ScCrV2O8 (space group C2/m, No. 12)
functional: PBE+U
lattice parameter a: 8.517 Å
lattice constant b: 5.706 Å
length of lattice vector c: 6.381 Å
β (conventional cell): 90.30 °

ScNbMo2Fe2 (space group Imm2), -1% uniaxial strain along [010]
functional: DFT-PBEsol
lattice parameter a: 5.042 Å
lattice constant b: 5.106 Å
length of lattice vector c: 6.907 Å
ρ: 8.244 g cm⁻³
mean nearest-neighbour distance: 2.614 Å
minimum first-shell coordination distance d_min of Nb: 2.877 Å

Rh2Sn (space group Pnma), -1% uniaxial strain along [010]
functional: DFT-r2SCAN
lattice parameter a: 5.577 Å
lattice constant b: 4.185 Å
length of lattice vector c: 8.100 Å
ρ: 11.40 g cm⁻³
mean nearest-neighbour distance: 2.660 Å
minimum first-shell coordination distance d_min of Sn: 2.651 Å
measured: Rh2Sn (Pnma): a = 5.52, b = 4.221, c = 8.209 Å (diffraction, on the paper's own axes)

NbMoS2Se2 (space group P3m1, No. 156)
functional: PBE+D3(BJ)
lattice parameter a: 3.286 Å
length of lattice vector c: 12.30 Å
ρ: 5.928 g cm⁻³
mean nearest-neighbour distance: 2.475 Å
minimum first-shell coordination distance d_min of Se: 2.539 Å
longest Se–neighbour distance in the first coordination sphere: 2.584 Å

NbPtTe4 (space group P2/m), at 4.5 GPa
functional: r2SCAN+D3(BJ)
lattice parameter a: 5.666 Å
lattice constant b: 3.797 Å
length of lattice vector c: 6.904 Å
ρ: 8.926 g cm⁻³
mean nearest-neighbour distance: 2.705 Å
minimum first-shell coordination distance d_min of Te: 2.658 Å

TaMoN (space group P4/nmm, No. 129)
functional: DFT-r2SCAN
lattice parameter a: 3.080 Å
length of lattice vector c: 7.835 Å
ρ: 13.00 g cm⁻³
mean nearest-neighbour distance: 2.198 Å
minimum first-shell coordination distance d_min of Ta: 2.205 Å
longest Ta–neighbour distance in the first coordination sphere: 2.271 Å
measured: a = 3.081, c = 7.8 Å (diffraction)

KLiSnN2 (space group P-4m2, No. 115)
functional: DFT-PBEsol
lattice parameter a: 3.697 Å
length of lattice vector c: 6.218 Å
ρ: 3.767 g cm⁻³
mean nearest-neighbour distance: 2.243 Å
minimum first-shell coordination distance d_min of Li: 2.104 Å
longest Li–neighbour distance in the first coordination sphere: 2.104 Å

m-HfO2
functional: DFT-PBEsol
lattice parameter a: 5.075 Å
lattice constant b: 5.154 Å
length of lattice vector c: 5.249 Å
ρ: 10.33 g cm⁻³
mean nearest-neighbour distance: 2.062 Å
β (conventional cell): 99.57 °
measured: a = 5.116, b = 5.172, c = 5.295 Å (on the paper's own axes), density = 10.3 g/cm³ (monoclinic, powder)